At the PBE level, CdHgPCl (Pmm2) (+2.4% biaxial strain in the (010) plane, other dimensions held) shows a lowest optical phonon at the zone centre (negative if imaginary) of 50.32 cm⁻¹.

According to SCAN, ScBi2FeO6 (R3) (+1.5% uniaxial strain along [0001]) (remark: not the ground state) has a net moment of 0.50 μB/atom.

According to HSE06@PBE, Ag3YBr6 (Fm-3m) has a theoretical band gap of 1.62 eV.

According to SevenNet-l3i5 (machine-learned potential), TaV2MoCN3 (P3m1) (remark: without LO-TO splitting) has a top optical phonon of 723 cm-1.

According to PBE, La2ScTiO6 (P4/mmm) (at 2 GPa) has a theoretical band gap of 0.00 eV.

According to PBE+D2, rutile-type silica (-1.5% uniaxial strain along [100]) has a theoretical smallest direct gap of 5.505 eV. Experiment gives unstrained SiO2 (P42/mnm) an optical gap of 8.75 eV (single crystal, 290 K, optical absorption threshold).

At the PBE level, TbFe6Al6 (Immm) shows a lattice constant a of 4.989 Å, a lattice constant b of 8.513 Å and a lattice constant c of 8.637 Å.

According to HSE06@PBE, Cs2ClBr (P4/mmm) has a theoretical smallest direct gap of 5.567 eV.

According to HSE06@PBE, hafnium oxide (HfO2) (Pbca) (+0.8% biaxial strain in the (001) plane) has a theoretical smallest direct gap of 5.806 eV. Experiment gives unstrained HfO2 (phase not stated) a smallest direct gap of 5.9 eV.

At the PET-MAD-S 1.6 (machine-learned potential) level, ordered Sn0.25Ge0.375Si0.375 (Cm) (+0.5% uniaxial strain along [100]) shows a volume of 24.7 Å³/atom.

At the LDA level, Zr2CN (Pmmn) shows an energy of formation of -1.48 eV/atom.

According to PBEsol, K4ZnP2 (R-3m) (remark: doubtful) has a static permittivity of 8.5.

At the r2SCAN level, TiMo3Co8 (P-4m2) (remark: doubtful) shows a net moment of 1.12 μB/atom.

At the r2SCAN level, rh-indium oxide (+4.5% shear strain between [1-100] and [0001]) (remark: without LO-TO splitting) shows a top optical phonon of 619 cm-1. When unstrained In2O3 (R-3c) is measured, the highest zone-centre phonon is 590.3 cm⁻¹ (powder, room-temperature Raman scattering).

According to PBEsol, TaNb3AsP3 (Pmm2) (-1.5% uniaxial strain along [100]) (remark: doubtful) has a density of states within about 0.2 eV of the Fermi level of 0.130 states/eV per atom.

According to PBE+U, Eu2FeC4 (Ibam) has an energy of formation of 0.08 eV/atom.

According to PBE, TaRu2 (Fd-3m) (remark: doubtful: it includes the strain energy of another functional's geometry) has an energy of formation of -0.04 eV/atom.

According to r2SCAN, NbWMo2Se8 (Imm2) (remark: doubtful: it includes the strain energy of another functional's geometry) has an energy of formation of -0.74 eV/atom.

At the PW91 level, cubic barium titanate shows a mean electron mass of 0.58 m_e. Measurements on BaTiO3 (phase not stated) find an electron mass of 10 m_e (smallest effective mass, slightly oxygen-deficient).

At the rigid-ion Morse (force field) level, Sn2GeSiO8 (P-4m2) shows an elastic constant C44 of 33.53 GPa, a Poisson's ratio (Hill average) of 0.394, a longitudinal speed of sound in a polycrystal of 6.735 km/s, a transverse speed of sound in a polycrystal of 2.818 km/s and an elastic Debye temperature of 330.9 K.

According to PET-OMAD-S (machine-learned potential), HfZrMo4N6 (P312) has a lowest optical phonon at the zone centre (negative if imaginary) of 121.8 cm⁻¹.

At the PBE level, Mg6Ho14Rh3Co (Cm) shows an energy of formation of -0.33 eV/atom.

According to PW91, tetragonal ZrOS (P4/nmm) (+3% uniaxial strain along [110]) has a hole mass (harmonic mean over directions) of 0.501 m_e.

At the LDA level, In6AlP4As3 (R3m) shows an energy of formation of -0.25 eV/atom.

At the PBE+D3(BJ) level, In4TeSeS2 (P3m1) (P3m1 order with 12% unlike pairs) shows a lattice constant a of 4.033 Å, a lattice constant c of 33.21 Å, a density of 5.181 g/cm³ and a mean distance to the nearest neighbour of 2.649 Å.

According to PET-MAD-S 1.6+D3(BJ) (machine-learned potential), In2SeS (Pm) (Pm order with 50% unlike pairs) has a volume of 27.7 Å³/atom.

According to PBE, GaAl4As4Sb (R3m) (-1.6% biaxial strain in the (0001) plane) has a strain normal to the (0001) plane of 0.779 %.

At the PBE level, berlinite aluminum phosphate (P3221) shows an energy of formation of -2.62 eV/atom. Measurements on it find a formation enthalpy of -1734 kJ/mol, or -2.995 eV/atom (hexagonal, 298.15 K).

According to optB86b-vdW, Ba2SI2 (Ibam) has a theoretical band gap of 2.64 eV.

At the PBE level, NbTiSi2 (Pmmm) shows an energy of formation of -0.44 eV/atom.

According to PET-MAD-S 1.6 (machine-learned potential), CdHgZn2S4 (Cm) (-2% biaxial strain in the (100) plane) has an energy relative to the unstrained cell of 5.856 meV/atom and a mean in-plane stress, positive in tension of -2.136 GPa.

According to PBE+D3(BJ), FeTaP2I2 (P-6m2) (-1.6% biaxial strain in the (0001) plane) has a density of states within about 0.2 eV of the Fermi level of 0.551 states/eV per atom, a spin polarisation near the Fermi level of -19.90 %, a largest spin moment on one atom of 1.167 μB and a mean in-plane stress, positive in tension of -2.749 GPa.